calcium ferrite-type In2SrO4, geometry optimized with r2SCAN
functional: r2SCAN's gap plus its shift to 300 K, by r2SCAN's harmonic phonons, and in part a learned potential's expansion of a structure that it relaxed and DFT didn't
computed band gap: 2.0 eV
experiment: band gap 3.6 eV (tunnel structure)

beta-FeSe (P4/nmm, tetragonal)
functional: r²SCAN
volume: 22 Å³/atom
experiment: volume 19.68 Å³/atom (293 K, diffraction)

Ba9SrTi10O30 (P4)
functional: revPBE
lattice constant a: 8.900 Å
lattice constant c: 8.702 Å

intermetallic CaZn2 (Imma, orthorhombic)
functional: OFR2
bulk modulus: 53 GPa